[PBEsol] ε-FeSi-type NiSi, neutral point defect H(i), supercell of 32 atoms: greatest distance moved by any host atom = 0.090 Å
[PBEsol] R8 Ge (10-10), film thickness: 6.4 Å, termination: H: film thickness t between the outermost non-hydrogen atom centers = 6.597 Å, shortest distance between non-H atoms = 2.427 Å
[r2SCAN+D3(BJ)-ATM+SOC] TaSe2 (No. 194), nanosheet, layer count 5 (remark: doubtful: it includes the strain energy of another functional's geometry): cleavage energy = 0.31 J m⁻²
[PBEsol0] Y2Ni2SiTe (R3m), La substituting for Y (site 1 of 2), 1 in 8: computed max. energy gap near EF = 1.257 eV, computed highest occupied to lowest unoccupied eigenvalue gap = 1.257 eV
[PBE] SiGe (001) (No. 12), film thickness: 10.2 Å, termination: H: film thickness t between the outermost non-hydrogen atom centers = 8.677 Å, shortest distance between non-H atoms = 2.368 Å
[r2SCAN+D4] trigonal BaSi2 (P-3m1), neutral Ba interstitial, 54-atom cell: density of states within about 0.4 eV of the Fermi energy = 0.347 states/eV per atom
[PBE] MgTa2O6 (001) (No. 136), film thickness 9.3 Å: ionization potential (IP) = 7.57 eV
[B3LYP] Cd2STe (No. 156), point defect Mn(Cd) (next to 3 S and 1 Te), biaxially strained by +3% in the ordered crystal's own (0001) plane, 1 out of 18: computed max. energy gap near EF = 1.472 eV, computed highest occupied to lowest unoccupied eigenvalue gap = 1.472 eV, M_tot per cell = 5 Bohr magnetons, maximum site-projected spin moment = 4.434 Bohr magnetons
[PBEsol] LaCuCoGe2 (100) (No. 119), film thickness 8.3 Å (remark: doubtful): maximum site-projected spin moment = 0.435 Bohr magnetons
[r2SCAN] In3AlN4 (Pm): computed max. energy gap near EF = 0.728 eV, computed highest occupied to lowest unoccupied eigenvalue gap = 0.728 eV
[r2SCAN] TaSiC2 (No. 160), neutral point defect V(C) (next to 3 Si and 1 Ta), supercell of 28 atoms: density of states within about 0.4 eV of the Fermi energy = 0.327 states/eV per atom
[PBE+D3(BJ)] CdSn5O6 (Pm), sheet, 2 layers: cleavage energy = 0.65 J m⁻²
[PBEsol] MgZn2O3 (No. 156), neutral point defect V(Zn) (site 2 of 4), 36-atom supercell, referenced to the pure elements: formation energy = 5.65 eV
[PBE] In2GaAl3N6 (P3m1), C substituting for N (site 4 of 6), 1 in 18: substitution energy E_sub = 4.16 eV
[PBE+D3(BJ)] ZrHfS2Se2 (No. 164): unit cell dimension a = 3.677 Å, lattice parameter c = 11.77 Å
[r2SCAN+rVV10] Re3Ir (100) (No. 139), film thickness 3.9 Å (remark: doubtful: it includes the strain energy of another functional's geometry): γ_surf = 3.99 J m⁻²
[PBE] Fe2NiNO (110) (No. 107), film thickness 5.9 Å: spin polarisation in the vicinity of the Fermi level = -55.91 %, maximum site-projected spin moment = 3.365 Bohr magnetons
[vdW-DF-cx] Ni3Al4 (C2/m): density of states within about 0.2 eV of the Fermi energy = 0.489 states/eV per atom
[PET-OMat-S (machine-learned potential)] RuGe (Pm-3m), (110) surface, 4.3 Å film: γ_surf = 1.34 J m⁻²
[revPBE] TlIn (No. 166): density of states within about 0.2 eV of the Fermi energy = 0.541 states/eV per atom, avg. Fermi velocity vF = 10.79 10⁵ m/s
[mBJ] SnSi5N8 (No. 166), neutral point defect V(N) (next to 4 Si), supercell of 28 atoms: M_tot per cell = 1 Bohr magnetons, maximum site-projected spin moment = 0.251 Bohr magnetons
[LDA] CuPt-ordered InAlP2 (R3m), (11-20) surface, 8.0 Å film: electron affinity (EA) = 4.25 eV
[LDA] Th4O4SeS3 (I4mm) (remark: doubtful: it includes the strain energy of another functional's geometry): alloy formation enthalpy from the P4/nmm parent compounds ThOSe and ThOS = 8.312 meV per atom
[PBE0] In3AlTeSe3 (No. 156): computed band-gap energy = 1.97 eV
[AM05] W (111), film thickness 10.1 Å: computed band-gap energy = 0.00 eV [lab value: bulk W (Im-3m): band gap = 0 eV (a metal, no gap)]
[optB88-vdW] TiIrSi2 (Pmc21), (010) surface, 9.3 Å film (remark: doubtful: it includes the strain energy of another functional's geometry): γ_surf = 1.69 J m⁻²
[PBE] NbPt2 (010) (No. 71), film thickness 5.9 Å: density of states within about 0.2 eV of the Fermi energy = 1.121 states/eV per atom
[HSE06] NbVO4 (No. 109), neutral point defect v(O) (next to 1 Nb and 2 V), supercell of 36 atoms: M_tot per cell = 11.99 Bohr magnetons, maximum site-projected spin moment = 1.530 Bohr magnetons
[PBEsol] NaBi (P4/mmm), (110) surface, 4.8 Å film: work function φ = 2.92 eV
[PBE] Ti4Al2CN (No. 164): unit cell dimension a = 3.034 Å, lattice parameter c = 13.67 Å
[vdW-DF-cx] Pb4SnSe5 (110) (No. 139), film thickness 12.1 Å (remark: doubtful: it includes the strain energy of another functional's geometry): γ_surf = 0.41 J m⁻²
[LDA] InGaAlN3 (11-20) (No. 156), film thickness 8.2 Å: ionization potential (IP) = 5.52 eV